formula	space group	functional	remark	energy of formation [eV/atom]	measured
ordered PtS0.5Se0.5	P-4m2	r2SCAN	-	-0.45	-
Co8AgPd	C2/m	r2SCAN	-	0.12	-
Hf3AuCu2	P4/mmm	r2SCAN	-	-0.21	-
B4N2PAs	R3m	LDA	doubtful: it includes the strain energy of another functional's geometry	-0.33	-
CaLaAgGa	F-43m	r2SCAN	-	-0.46	-
RuRhGaGe	F-43m	MS2	-	-0.52	-
Zr3Ta3SiAs2	P-62m	AM05	doubtful: it includes the strain energy of another functional's geometry	-0.76	-
HfAuGa	F-43m	r2SCAN	-	-0.57	-
Cu3SbS4	P-43m	LDA	-	-0.35	Cu3SbS4 (I-42m): formation enthalpy -248 kJ/mol (powder, 298 K, EMF)
MgCdHgSe3	P-4m2	PET-OMAD-S (machine-learned potential)	-	-0.65	-
LaHSe2	P2_1/m	PBEsol+D3(BJ)	doubtful: it includes the strain energy of another functional's geometry	-1.20	-
MnAl2S2Se2	P1	PBEsol	-	-0.80	-
NbMo4	R-3m	RPA@r²SCAN	-	-0.09	-
strontium orthostannate (Sr2SnO4)	Cmce	PBEsol	-	-2.51	-
Cu2HgPbTe4	I-42m	PET-OMAD-S (machine-learned potential)	-	-0.05	-
NbNi3	Pm-3m	SCAN	doubtful: it includes the strain energy of another functional's geometry	-0.12	NbNi3 (δ): formation enthalpy -130 kJ/mol
Sr2ZrPbO6	Pm	r2SCAN	-	-2.63	-
Cu2CdGeS2Te2	C2	MACE-MPA-0 (machine-learned potential)	-	-0.29	-
NbRhNi	I4mm	revTPSS	doubtful: it includes the strain energy of another functional's geometry	-0.28	-
Cu4TiSe4	I-42m	r2SCAN	-	-0.59	-
ScZnAlO4	R3m	PBEsol	-	-2.81	-
HgIn2Te4	P-42m	PET-OMAD-S (machine-learned potential)	-	-0.25	-
BaMgIn3	I4mm	PET-OMAD-S (machine-learned potential)	-	-0.36	-
LiH2PO3S	Cm	MS0	-	-1.53	-